Computed values

We ran MACE-MPA-0 (machine-learned potential) on CoRu$_3$ (space group Immm) and found that its mean atomic volume is 13 A^3/atom.

We ran MACE-MPA-0 (machine-learned potential) on Zr4InBi (space group Cmmm) (+1% biaxial strain in the (100) plane) and found that its mean atomic volume is 23 A^3/atom.

We ran r2SCAN on CaCdPH (space group P63mc) (-2% biaxial strain in the (0001) plane) and found that its mean atomic volume is 19 A^3/atom.

We ran SevenNet-l3i5 (machine-learned potential) on Co4Pd3Ni3 (space group P3m1) and found that its mean atomic volume is 12 A^3/atom.

We ran TM on FeBe$_5$ (space group F$\bar{4}$3m) ([001] axis strained uniaxially by -1.5%) and found that its mean atomic volume is 8 A^3/atom.

When Cu$_4$NiS$_5$ (space group I$\bar{4}$) is calculated with PBEsol, the mean atomic volume is 17 A^3/atom.

We ran HSE06 on Mg3Hg4Se7 (space group R3m) (R3m order with 29% unlike pairs) and found that its mean atomic volume is 28 A^3/atom.

When C4H5NO3 (P212121) at ambient pressure is measured, the volume is 9.41 Å³/atom (133 K, diffraction). When C$_4$H$_5$NO$_3$ (space group P2$_1$2$_1$2$_1$) (at 2 GPa) is calculated with SevenNet-0+D3(BJ) (machine-learned potential), the mean atomic volume is 8 A^3/atom.